Calculated properties

Calculations on Ta2As (space group P4/nmm) with r2SCAN+rVV10 yield a formation energy of -0.43 eV per atom.
With DFT-HSE06, we obtain for TaSbO5 (space group Cc) a formation energy of -2.10 eV per atom.
With DFT-r2SCAN, we obtain for Li2In3AlGe2Sb2 (space group C2) a formation energy of -0.28 eV per atom.
Calculations on nickel(II) dichromate (space group Pnma) with r2SCAN+U yield a formation energy of -1.54 eV per atom.
Calculations on Pd2ZnAl (space group Fm-3m) with DFT-r2SCAN yield a formation energy of -0.75 eV per atom.
Calculations on Sc3Hf4N8 (space group C2/m) with DFT-r2SCAN yield a formation energy of -1.96 eV per atom.
With r2SCAN+U, we obtain for AlCr3RhO12 (space group R-3) a formation energy of -1.79 eV per atom.
Calculations on NbW2C3 (space group P-6m2) with DFT-PBEsol yield a formation energy of -0.28 eV per atom.
With HSE06+D3, we obtain for α-tellurium(IV) oxide a formation energy of -1.00 eV per atom. Measurements on it find a formation enthalpy of -322.7 kJ/mol.
Calculations on La8As2O8Se (space group C2/m) with r2SCAN+rVV10 yield a formation energy of -3.19 eV per atom.
With r2SCAN+U, we obtain for FeMoO3 (space group C2/m) a formation energy of -1.80 eV per atom.
Calculations on Sn5Se7 (space group C2/m) with r2SCAN+rVV10 yield a formation energy of -0.43 eV per atom.
With DFT-r2SCAN, we obtain for LaY2Mg (space group R-3m) a formation energy of 0.04 eV per atom.
Calculations on Pt2US4 (space group I41/a) with DFT-r2SCAN yield a formation energy of -1.05 eV per atom.
With DFT-r2SCAN, we obtain for Ga2MoO6 (space group P42/mnm) a formation energy of -2.01 eV per atom.
With DFT-r2SCAN, we obtain for Al2TaN3 (space group P3m1) a formation energy of -1.32 eV per atom.
Calculations on Cs2Mo4O13 (space group R3) with r2SCAN+U yield a formation energy of -2.04 eV per atom.
Calculations on OsGaAs (space group C2/m) with r2SCAN+rVV10 yield a formation energy of -0.12 eV per atom.
With r2SCAN+rVV10, we obtain for Hf5IrBi2 (space group I4/mcm) a formation energy of -0.44 eV per atom.
With DFT-r2SCAN, we obtain for CuAl2Si2As5 (space group P1) a formation energy of -0.31 eV per atom.
Calculations on Na4SrBi2 (space group I41/amd) with HSE06+D3 yield a formation energy of -0.63 eV per atom.
With HSE06+D3, we obtain for zinc-blende InP (space group F-43m) a formation energy of -0.29 eV per atom. When InP (F-43m) is measured, the formation enthalpy is -88.7 kJ/mol (298 K).
Calculations on Ni2Cu5Al (space group P4/mmm) with DFT-r2SCAN yield a formation energy of -0.15 eV per atom.
Calculations on W2SiS6 (space group P-3m1) with r2SCAN+rVV10 yield a formation energy of -0.82 eV per atom.
With r2SCAN+D4, we obtain for Cu6AsSe (space group P4mm) a formation energy of 0.05 eV per atom.
Calculations on Bi6TeO12 (space group P-1) with DFT-r2SCAN yield a formation energy of -1.28 eV per atom.
Calculations on YTc6Si2 (space group I4/mmm) with r2SCAN+rVV10 yield a formation energy of -0.39 eV per atom.
Calculations on 1T''-vanadium(IV) telluride with r2SCAN+D4 yield a formation energy of -0.46 eV per atom.
Calculations on Ag2BeSiSe4 (space group I-4) with revTPSS yield a formation energy of -0.35 eV per atom.
Calculations on InAsS (space group P21/m) with r2SCAN+rVV10 yield a formation energy of -0.46 eV per atom.
With DFT-r2SCAN, we obtain for CaGeN2 (space group Pna21) a formation energy of -0.78 eV per atom.
Calculations on AgScS2 (space group R-3m) with DFT-r2SCAN yield a formation energy of -1.40 eV per atom.